With DFT-HSE06, we obtain for tetragonal Ag2Bi2ZrO4Se2 (I4/mmm, #139) a strong-absorption onset (α = 10 μm⁻¹) of 2.237 eV, a reflectivity at 589 nm of 33.47 %, a refractive index n (λ = 589 nm) of 3.735, a refractive index n (λ = 193 nm) of 1.802 and a k (193 nm) of 1.960.

Calculations on TaCd12 (Im-3) with DFT-PBEsol yield a volume per atom of 21.0 Å^3/atom.

Calculations on Y6Ga2N (Fm-3m) with DFT-PBEsol yield a volume per atom of 23.1 Å^3/atom.

Calculations on orthorhombic C4H10N2O2 (Pnma, #62) ((100) plane strained biaxially by -0.8%) with SevenNet-l3i5+D3(BJ) (machine-learned potential) yield a volume per atom of 9.6 Å^3/atom. In experiments on unstrained C4H10N2O2 (Pnma), the volume is 10.03 Å³/atom (293 K, diffraction).

With MS0, we obtain for orthorhombic Ti2As (Pnma, #62) a ΔEf of -0.92 eV/atom.

With MACE-MPA-0 (machine-learned potential), we obtain for orthorhombic MgAl2Se4 (Ama2, #40) a volume per atom of 26.2 Å^3/atom.

Calculations on half-Heusler YNiSb (ε_biax = +1.6% in the (001) plane, all other strains zero) with DFT-PBEsol yield a calculated bandgap of 0.22 eV.

Calculations on trigonal MgHg2Zn3Te6 (P3m1, #156) ((10-10) plane strained biaxially by -2.4%) with DFT-HSE06 yield a calculated bandgap of 1.14 eV.

Calculations on Zn4SSe2Te (Pmm2) with DFT-HSE06 yield a calculated bandgap of 1.74 eV.

With rVV10, we obtain for C4Cl6Ge2O4Ru (P21/c) (at 1 GPa) a calculated minimum direct band gap of 2.904 eV.

With DFT-PBEsol, we obtain for hexagonal ordered Sr0.5Ca0.5Pt3Al2 (P6/mmm, #191) a ΔEf of -1.02 eV/atom.

With DFT-PBEsol, we obtain for SbTeO (I4/mmm) a ΔEf of -0.59 eV/atom.